{"compound": "NaYAsBr", "space_group": "R3m", "system": "(0001)-plane biaxial strain: +2%", "method": "r2SCAN", "volume [Å³ per atom]": 28.1}
{"compound": "Bi2STe2", "space_group": "R3m", "system": "at 3 GPa", "method": "SevenNet-l3i5+D3(BJ) (machine-learned potential)", "volume [Å³ per atom]": 28.6, "observed": "Bi2STe2 (R-3m) at ambient pressure: volume = 32.48 Å³/atom (diffraction)"}
{"compound": "GaAlBN3", "space_group": "P3m1", "method": "PBE", "electron effective mass [electron masses]": 0.40}
{"compound": "LaAgSb2", "space_group": "P4/nmm", "method": "LDA", "calculated band gap [eV]": 0.00, "observed": "band gap = 0 eV (a metal, no gap)"}
{"compound": "TiSi", "space_group": "Cmmm", "system": "(001)-plane biaxial strain: +3%", "method": "PET-OMat-S (machine-learned potential)", "remark": "without LO-TO splitting", "highest zone-center phonon [cm⁻¹]": 361}
{"compound": "ordered FeSe0.5Te0.5", "space_group": "P4mm", "system": "(001) in-plane biaxial strain of -3.6%, no out-of-plane cell relaxation", "method": "LDA", "magnetic moment [μB per atom]": 0.89}
{"compound": "ordered Sn0.2Si0.8C", "space_group": "P3m1", "method": "WC", "calculated smallest direct gap [eV]": 2.157}
{"compound": "ordered PtGe0.5Si0.5", "space_group": "Pmc2_1", "system": "(001)-plane biaxial strain: +3%", "method": "MACE-MPA-0 (machine-learned potential)", "volume [Å³ per atom]": 16.5}